Computed values

Task: estimate the DFT-r2SCAN result for CoAsO4 (space group Cmmm, orthorhombic).
Answer: G 146 GPa and Young's modulus 370 GPa

Q: What does DFT-r2SCAN give for Be2Mn2Al3Rh5Se16 (space group P2/m, monoclinic)?
A: The G is 41 GPa and the Young's modulus is 106 GPa.

Task: estimate the r²SCAN+rVV10 result for Cs4AgCdSnSb (space group Cm, monoclinic).
Answer: formation energy per atom -0.4 eV/atom

Q: What does DFT-r2SCAN give for ZnGa2SnN4 (space group I-4, tetragonal)?
A: The electronic contribution to the dielectric constant from r2SCAN is 6.37.

When Ru2TiGe (Fm-3m) is measured, the thermal conductivity is 11.2 W/(m K) (polycrystal, 300 K, less the electrons' part, PPMS thermal transport).
Q: What does DFT-r2SCAN give for Ru2TiGe (space group P6_3/mmc, hexagonal) (remark: without scattering by electrons; metallic, and in good metals electrons carry most of the heat; the lattice part leaves out scattering by electrons, so may be too high)?
A: The BTE-calculated LTC along the a axis at 300 K using r2SCAN is 2.23 W/(m K), the κ_ph(300 K) parallel to b from the Peierls–Boltzmann equation at the r²SCAN level is 2.23 W/(m K), the c-axis phonon thermal conductivity κ_ph at T = 300 K (Boltzmann transport equation, r²SCAN meta-GGA) is 2.80 W/(m K), the average lattice thermal conductivity κ_L at 300 K without isotope scattering (Boltzmann transport equation, r2SCAN) is 2.43 W/(m K) and the largest principal value of the r2SCAN BTE lattice thermal conductivity tensor at 300 K is 2.80 W/(m K).

Q: What does r²SCAN+rVV10 give for BiNi2Te3 (space group P-3m1, trigonal)?
A: The crystal density is 8.49 g/cm³, the formation energy with respect to competing phases is 15 meV atom⁻¹, the E_coh per atom is 3.49 eV/atom and the density of states at the Fermi level is 0.58 per eV per atom.

Q: What does DFT-HSE06 give for Ba2LaAg5Se6 (space group C2/m, monoclinic)?
A: The computed minimum direct band gap is 2.13 eV.

Task: estimate the Boltzmann equation in PET-MAD, on a structure that the potential relaxed and DFT didn't result for BaLa2Sc2O7 (space group P4_2/mnm, tetragonal) (temperature: 300).
Answer: Tr(κ_L)/3 at 300 K (BTE, ML interatomic potential) 3.10 W/(m K), κ_ph at 300 K along the most thermally conductive direction, from the BTE using a machine learning potential (MLP) 3.21 W/(m K), min. principal κ_L (300 K, BTE, MLIP) 3.05 W/(m K), max/min LTC anisotropy at 300 K (MLIP-BTE) 1.05, isotropic average of κ_l at 300 K in the absence of isotopic disorder (MLFF-based Boltzmann transport calculation) 3.11 W/(m K) and MLIP-predicted mean relative line width of the phonon modes at 300 K from the Peierls-Boltzmann equation 3.27 %